Calculated properties

Compound; Symmetry; System; Functional; Remark; Result; observed
trigonal PtBi2; P31m; -; DFT-r2SCAN; -; DOS within ~0.2 eV of EF 0.376 states/eV per atom; -
trigonal C4 Ti3 V3; P3m1; -; MACE-MPA-0 (machine-learned potential); -; cell volume per atom 11.6 Å3/atom; -
BiSbTe3; R3m; -; PBE+D3; without LO-TO splitting; top zone-centre optical mode 157 cm-1; BiSbTe3 (alloy, R-3m): highest zone-centre phonon = 155.5 cm⁻¹ (Raman)
SrAg2Si2; I4/mmm; at 1 GPa; DFT-PBEsol; -; DOS within ~0.2 eV of EF 0.293 states/eV per atom; -